When ordered GaP0.5As0.5 (#156) (at the lattice parameters of In2PAs) is calculated with MACE-MPA-0 (machine-learned potential) (remark: without LO-TO splitting), the highest phonon wavenumber at q = 0 (without LO–TO splitting) is 272 cm-1. We ran DFT-HSE06 on As2NaO7Sc (#5) (ε_biax = +1% in the (001) plane) and found that its calculated bandgap is 5.74 eV. We ran PET-MAD-S 1.6 (machine-learned potential) on CMo2NTi2 (#44) (ε_biax = -4.5% in the (100) plane) and found that its atomic volume is 11.7 Å3/atom. When C2CuGaMn4 (#187) is calculated with DFT-r2SCAN, the formation energy per atom is -0.10 eV/atom. We ran DFT-HSE06 on Ni3PdSn3 (#8) and found that its D(E) averaged from about 0.2 eV below to about 0.2 eV above E_F is 0.414 states/eV per atom. When Zr6N6TeS2 (P-31m) is calculated with DFT-PBEsol, the Voigt–Reuss–Hill shear modulus is 80.25 GPa, the E_Hill is 206.2 GPa, the elastic stiffness c11 is 268.3 GPa, the elastic stiffness c12 is 136.2 GPa and the elastic stiffness c13 is 95.20 GPa. We ran HSE06+D3 on C12H12N2Te2 (#2) (at a pressure of 6 GPa) and found that its longest Te bond length in the first coordination shell is 2.089 Å and its relative change in volume ΔV/V_0 is -23.28 %. When In2NP (#160) is calculated with DFT-PBEsol, the calculated bandgap is 0.00 eV. We ran DFT-r2SCAN on Au2InPd (#156) (-1.5% uniaxial deformation along [11-20]) and found that its mean ε_trans is 0.826 %. We ran DFT-PBEsol on Al4N6ScY (#6) (+1.2% uniaxial deformation along [001]) and found that its longest Al bond length in the first coordination shell is 2.220 Å and its mean ε_trans is -0.182 %. When Ni4Pt4Ta (#139) is calculated with DFT-r2SCAN, the net spin moment is 0.25 μB per atom. We ran DFT-PBEsol on Nb3Pd4 (#139) and found that its formation energy per atom is -0.33 eV/atom. When BaSbAs (P21/m) is calculated with DFT-r2SCAN, the lattice parameter along the a axis is 4.660 Å, the cell parameter along the b axis is 4.337 Å, the cell length c is 9.957 Å, the density is 5.628 g/cm^3, the average distance from each atom to its closest neighbor is 2.957 Å and the angle between the a and c axes of the conventional cell is 101.6 deg. When ordered Hg0.2Mg0.8S (#82) is calculated with optB88-vdW, the atomic volume is 23.7 Å3/atom. We ran DFT-PBEsol on LaMnNSi (#129) (-2.4% uniaxial deformation along [001]) and found that its D(E) averaged from about 0.2 eV below to about 0.2 eV above E_F is 0.406 states/eV per atom, its spin polarization around the Fermi energy is 17.50 %, its highest spin moment of any atom is 1.440 μ_B, its E_MAE (easy axis > 0) is 0.023 meV per atom, its magnetocrystalline anisotropy constant K (K > 0 for an easy axis) is 0.248 MJ/m³ and its orbital moment m_orb of the most strongly magnetic element is 0.026 μ_B. When BiCsNaTl (#160) is calculated with DFT-HSE06, the calculated bandgap is 0.87 eV. We ran BEEF-vdW on Be4Mg2SeTe5 (#8) (at a pressure of 1 GPa) (remark: doubtful) and found that its effective mass of electrons is 0.40 m0. When AlCd4Hf5 (#123) is calculated with DFT-HSE06, the D(E) averaged from about 0.2 eV below to about 0.2 eV above E_F is 0.699 states/eV per atom. In the lab, C8H7BrO2 (P-1) shows a volume of 10.70 Å³/atom (173 K, diffraction). We ran r²SCAN+D3(BJ) on C8H7BrO2 (#2) and found that its atomic volume is 10.4 Å3/atom. We ran HSEsol on CuPt5 (#189) (sheared by +5.4% between the [0001] and [1-100] axes) and found that its D(E) averaged from about 0.2 eV below to about 0.2 eV above E_F is 1.150 states/eV per atom, its energy difference ΔE with respect to the unstrained lattice is 5.014 meV per atom and its shear stress σ_s is 1.861 GPa. Experimentally, unstrained Cu3S4Sb (famatinite, I-42m) has a band gap of 0.74 eV (298 K). We ran DFT-HSE06 on famatinite Cu3S4Sb (+1% uniaxial deformation along [001]) (remark: doubtful) and found that its calculated bandgap is 0.46 eV. When LiLuNiPb (#216) (ε_biax = +0.5% in the (001) plane) is calculated with DFT-HSE06, the density is 10.64 g/cm^3, the average distance from each atom to its closest neighbor is 2.832 Å, the smallest first-neighbour distance of lithium is 2.832 Å, the longest Li bond length in the first coordination shell is 2.832 Å and the ε_⊥ (normal to the (001) plane) is -0.381 %. When AgHoO2 (#166) is calculated with DFT (LDA) (remark: not the ground state), the net spin moment is 1.00 μB per atom. When CaNi3O6Sr2 (#69) is calculated with PBE+U, the highest spin moment of any atom is 1.700 μ_B. When C4Ca3Co (#12) is calculated with DFT-PBEsol, the bulk modulus B_0 is 76 GPa. We ran DFT-HSE06 on CoIn8Sc2 (#123) and found that its bulk modulus B_0 is 73 GPa. When a sheet of ZnCl2 is calculated with DFT-PBEsol, the calculated bandgap is 4.63 eV. We ran TM on Ge2O8TiZr (#82) (+2.4% (001) biaxial strain, out-of-plane dimension fixed) (remark: doubtful) and found that its effective mass of electrons is 7.35 m0. When MgLa2FeO6 (C2/m) (at 6 GPa) is calculated with optPBE-vdW, the net spin moment is 0.20 μB per atom. When Al2GaP3 (#9) (+2% uniaxial deformation along [100]) is calculated with GFN1-xTB (tight binding), the atomic volume is 22.0 Å3/atom. When V4C2SnGe (P-6m2) is calculated with DFT-r2SCAN, the formation energy per atom is -0.48 eV/atom. When Al2CCe2Ru2 (#12) (-1% uniaxial deformation along [100]) is calculated with HSEsol, the net spin moment is 0.29 μB per atom.